Simulation summary

1. InGaAl2O6 [Cm], +1% uniaxial strain along [100]: PBE longest distance from O to its first shell of neighbours 1.987 Å, mean transverse strain -0.325 %
2. Ge-IV, (111) biaxial strain, ε = -3%: rev-vdW-DF2 density of states within about 0.2 eV of the Fermi level 0.215 states/eV per atom, energy relative to the unstrained cell 15.05 meV/atom, mean in-plane stress, positive in tension -3.692 GPa
3. HfZr2S6 [#164]: SevenNet-0 (machine-learned potential) lowest optical phonon at the zone centre (negative if imaginary) 63.05 cm⁻¹
4. SnSi5C2 [Cm], -3% biaxial strain in the (001) plane: r²SCAN volume 15.7 Å³/atom
5. GeSnO4 [#149]: PBEsol hole mass (harmonic mean over directions) 3.251 m_e
6. Nb5C2N3 [#166], (10-10) plane strained biaxially by +3%, remaining dimensions unchanged: PBE energy relative to the unstrained cell 39.01 meV/atom, mean in-plane stress, positive in tension 17.54 GPa
7. W2TaTi [#123]: EAM (force field) bulk modulus 219 GPa
8. NbTi2LaO7 [#63]: optB88-vdW calculated band gap 0.00 eV
9. Ga5InTe6, two-dimensional crystal, -1.2% equibiaxial in-plane strain: r2SCAN+D3(BJ) ionization potential 5.19 eV
10. AlGaN2 [#156]: PBEsol static dielectric constant 9.4
11. tetragonal YOCl, (110) biaxial strain, ε = +3%: PBE (remark: without LO-TO splitting) highest zone-center phonon 517 cm-1
12. TiFe [Pm-3m], +1.2% biaxial strain in the (001) plane: LDA density of states within about 0.2 eV of the Fermi level 0.336 states/eV per atom, mean Fermi velocity 4.314 10⁵ m/s
13. Nb2S2SeTe [#156], P3m1 ordering, 27% unlike pairs: PBE+D3(BJ) volume 20.8 Å³/atom
14. TiSiC2 [#156], (11-20) biaxial strain, ε = -1.5%: PBEsol (remark: doubtful: the k-points may have missed a band edge, or a crossing of bands) electron effective mass 0.84 m_e
15. HgIn [R-3m], -1.5% biaxial strain in the (0001) plane: PBE strain normal to the (0001) plane 1.721 %
16. Ga4SeS3 [#156]: PBEsol hole mass (harmonic mean over directions) 0.342 m_e
17. HfPtSe2Te2 [P3m1]: rVV10 density of states within about 0.2 eV of the Fermi level 0.178 states/eV per atom
18. SnHfW2Te8 [#12]: r²SCAN (remark: doubtful: it includes the strain energy of another functional's geometry) formation energy -0.17 eV/atom
19. PtSn3P2 [P1], -2.4% biaxial strain in the (001) plane: PBEsol volume 22.0 Å³/atom
20. Sn2SrBaS6 [#187]: PBEsol volume 24.8 Å³/atom
21. InSc2N3 [#164]: PBE formation energy -1.14 eV/atom
22. Ca3PCl3 [Pm-3m]: PBEsol lowest optical phonon at the zone centre (negative if imaginary) 67.93 cm⁻¹, mean electronic relative permittivity 4.633, long-wavelength refractive index (mean over directions) 2.152, birefringence (extraordinary less ordinary index) 0.000
23. SnAl2BaO6 [#155]: PBEsol formation energy -2.42 eV/atom
24. BaO [P4/nmm]: r2SCAN+rVV10 (remark: without LO-TO splitting) highest zone-center phonon 314 cm-1 [experiment: BaO (Fm-3m): highest zone-centre phonon 146 cm⁻¹ (infrared TO mode)]